* Ba2NiLi in R3m: vdW-DF-C09 lowest optical phonon at the zone centre (negative if imaginary) 42.91 cm⁻¹
* Ti₂S in No. 194: HISS (remark: without LO-TO splitting) highest zone-center phonon frequency 378 cm-1
* ScGa2AlSb4 in C2/m: vdW-DF-C09 volume 24.5 Å³/atom
* In₃Al₂AsSb₄ in No. 160, -1% (0001) biaxial strain: BEEF-vdW volume 32.6 Å³/atom
* SrPdF₆ in No. 166: mBEEF (remark: doubtful) mean electron effective mass 2.26 m_e
* V₃Cr in No. 225: DFT (LDA) bulk modulus 230 GPa
* sodium iodate (NaIO₃) in No. 161: DFT-PBEsol calculated band gap 2.36 eV
* Zr₆InSi in No. 200: SevenNet-l3i5 (machine-learned potential) longitudinal speed of sound in a polycrystal 4.804 km/s, transverse speed of sound in a polycrystal 2.353 km/s, elastic Debye temperature 285.0 K
* B₂NP in No. 122, +2% [100] uniaxial strain, lateral dimensions fixed: vdW-DF-cx energy relative to the unstrained cell 5.136 meV/atom, uniaxial stress, positive in tension 9.385 GPa
* NaIrTe₂ in No. 164: SevenNet-0 (machine-learned potential) bulk modulus 49 GPa
* ZnPbF6 in R-3: DFT-r2SCAN lowest optical phonon at the zone centre (negative if imaginary) 118.6 cm⁻¹
* Rh₂PtGa in No. 123: DFT-HSE06 calculated band gap 0.00 eV
* BaLaRh₂Ge₂ in No. 99: r2SCAN+SOC volume 24.3 Å³/atom
* osmium tetraphosphide (OsP₄) in No. 20: DD-RSH-CAM calculated smallest direct gap 1.714 eV; vs lab value: OsP4 (h, triclinic, P-1): band gap = 0.6 eV (powder, 450 to 500 K, thermal gap, twice the resistivity activation energy, resistivity vs temperature)
* dicopper tin trisulfide (Cu₂SnS₃) in No. 9: PET-MAD-S 1.6 (machine-learned potential) volume 20.0 Å³/atom; vs lab value: volume = 20.06 Å³/atom (293 K, diffraction)
* InGa₃P₃Sb in No. 156, ε_biax = +1.6% in the (11-20) plane, all other strains zero: DFT-r2SCAN energy relative to the unstrained cell 6.139 meV/atom, mean in-plane stress, positive in tension 2.509 GPa
* B2 iron monosilicide, +1% (110) biaxial strain: TM (remark: doubtful: the average over energy may be far from the value at the Fermi level itself, and can even change the other way) density of states within about 0.2 eV of the Fermi level 0.287 states/eV per atom
* Ag3Al5 in Amm2: AM05 formation energy -0.04 eV/atom
* BaPbWO₆ in No. 149: MS1 (remark: doubtful) hole mass (harmonic mean over directions) 5.195 m_e
* TlAsF4 in C2: vdW-DF3-opt2 volume 18.7 Å³/atom
* Nb2VAu2 in I4/mmm: optB88-vdW (remark: doubtful: it includes the strain energy of another functional's geometry) formation energy -0.12 eV/atom
* Au in Fm-3m, +3% uniaxial strain along [110]: DFT-r2SCAN electron-phonon coupling constant λ 0.219, electrons' mean free path at 300 K 29.78 nm; vs lab value: unstrained Au (Fm-3m): electron–phonon coupling constant = 0.13 (femtosecond pump-probe reflectivity)
* CoCu₂ in No. 12, same cell size and shape as IrCu₂: DFT-PBEsol density of states within about 0.2 eV of the Fermi level 1.011 states/eV per atom, spin polarisation near the Fermi level -68.30 %, largest spin moment on one atom 1.717 μB
* SrCa₃O₄ in No. 221, +3% (001) biaxial strain: DFT-r2SCAN density 3.668 g/cm³, mean distance to the nearest neighbour 2.415 Å, shortest distance from Sr to its first shell of neighbours 2.415 Å, longest distance from Sr to its first shell of neighbours 2.524 Å, strain normal to the (001) plane -1.467 %
* paramontroseite vanadium dioxide in No. 62, -1% (001) biaxial strain: DFT (LDA) net magnetic moment 0.33 μB/atom
* aluminum thiophosphate (AlPS₄) in No. 82, +1% (001) biaxial strain: DFT-r2SCAN (remark: without LO-TO splitting) highest zone-center phonon frequency 546 cm-1
* CdPbSeTe in No. 156: rVV10 formation energy -0.28 eV/atom
* NiPtBr₆ in No. 148: DFT-PBEsol (remark: not the ground state) lowest optical phonon at the zone centre (negative if imaginary) 48.44 cm⁻¹
* Mn₆GaSn₂Si₃ in No. 65, pressure: 4 GPa: DFT (LDA) density of states within about 0.4 eV of the Fermi level 1.125 states/eV per atom, spin polarisation near the Fermi level -20.90 %, largest spin moment on one atom 1.198 μB
* gamma-nickel orthosilicate, +1.6% (110) biaxial strain: Hartree-Fock (remark: without LO-TO splitting) highest zone-center phonon frequency 889 cm-1; vs lab value: unstrained Ni2SiO4 (spinel, Fd-3m): highest zone-centre phonon = 849 cm⁻¹ (Raman)
* Cs₃La₃Te₂S₄ in No. 1: TM formation energy -1.80 eV/atom
* AgCd₂AlSe₄ in No. 82, pressure: 2 GPa: DFT-r2SCAN lowest optical phonon at the zone centre (negative if imaginary) 32.18 cm⁻¹